DFT results

* Sc₄Al₃GaO₁₂ in P-1: HSE06 hybrid DFT (remark: without LO-TO splitting) highest zone-center phonon frequency 727 cm-1
* bismuth orthoniobate in Cmc2₁, under uniaxial strain of +0.75% in the [010] direction: r2SCAN meta-GGA (remark: without LO-TO splitting) highest zone-center phonon frequency 878 cm-1; vs measured: unstrained BiNbO4 (Pnna): highest zone-centre phonon = 894 cm⁻¹ (powder, Raman scattering at room temperature)
* Y2LuInO in P4/mmm, at 15 GPa: MACE-MPA-0 (machine-learned potential) (remark: without LO-TO splitting) highest zone-center phonon frequency 438 cm-1
* BeCN₂ in I-42d, under 12 GPa: GGA-PBEsol (remark: without LO-TO splitting) highest zone-center phonon frequency 2222 cm-1
* copper aluminum dioxide in I-42d: r2SCAN meta-GGA (remark: without LO-TO splitting) highest zone-center phonon frequency 800 cm-1; vs measured: CuAlO2 (delafossite, R-3m): highest zone-centre phonon = 767 cm⁻¹ (powder, Raman spectroscopy)
* YCu2As2 in P-3m1: GGA-PBEsol (remark: without LO-TO splitting) highest zone-center phonon frequency 229 cm-1
* nickel(II) stannate in R-3: GGA-PBEsol (remark: without LO-TO splitting) highest zone-center phonon frequency 581 cm-1
* HgZnSe₂ in P3m1: r2SCAN meta-GGA (remark: without LO-TO splitting) highest zone-center phonon frequency 223 cm-1
* GaAl₄BP₆ in Cm: GFN1-xTB (tight binding) (remark: without LO-TO splitting) highest zone-center phonon frequency 547 cm-1
* KLu2FeO6 in R-3: r2SCAN meta-GGA (remark: without LO-TO splitting) highest zone-center phonon frequency 706 cm-1
* MoRuIrO₆ in P3m1, (0001) biaxial strain, ε = -0.5%: r2SCAN meta-GGA (remark: without LO-TO splitting) highest zone-center phonon frequency 623 cm-1
* Ta₂WMoSe₈ in P3m1: rVV10 (remark: without LO-TO splitting) highest zone-center phonon frequency 319 cm-1
* Rb₂TlKH₄ in Cmmm: r2SCAN meta-GGA (remark: without LO-TO splitting) highest zone-center phonon frequency 810 cm-1
* Rb₂AlF₆ in P-3m1, keeping the K₂AlF₆ lattice: GGA-PBEsol (remark: without LO-TO splitting) highest zone-center phonon frequency 578 cm-1
* Gd2Si2O7 in C2/m, at 10 GPa: GGA-PBEsol (remark: without LO-TO splitting) highest zone-center phonon frequency 1058 cm-1
* SnGe9 in I-4m2: GFN1-xTB (tight binding) (remark: without LO-TO splitting) highest zone-center phonon frequency 235 cm-1
* Cd₄ZnSTe₄ in R3m, (11-20) biaxial strain, ε = -1%: HSE06 hybrid DFT (remark: without LO-TO splitting) highest zone-center phonon frequency 275 cm-1
* Sc2Hf2O5Se2 in I4/mmm: MACE-MPA-0 (machine-learned potential) (remark: without LO-TO splitting) highest zone-center phonon frequency 846 cm-1
* HfGe in Cmcm: r2SCAN meta-GGA (remark: without LO-TO splitting) highest zone-center phonon frequency 235 cm-1
* CaCd₂ZnS₄ in R3m, keeping the CaCd₂ZnSe₄ lattice: GGA-PBEsol (remark: without LO-TO splitting) highest zone-center phonon frequency 287 cm-1
* Br₃F in Cmc2₁, under 2 GPa: HSE06+D3 (remark: without LO-TO splitting) highest zone-center phonon frequency 493 cm-1
* Y₂SH₄ in R-3m: DFT-LDA (remark: without LO-TO splitting) highest zone-center phonon frequency 1292 cm-1
* chalcopyrite cadmium germanium diphosphide in I-42d, (110) biaxial strain, ε = -1%: HISS (remark: without LO-TO splitting) highest zone-center phonon frequency 419 cm-1
* Ba₂CuIrGe₆ in Amm2: MACE-MPA-0 (machine-learned potential) (remark: without LO-TO splitting) highest zone-center phonon frequency 198 cm-1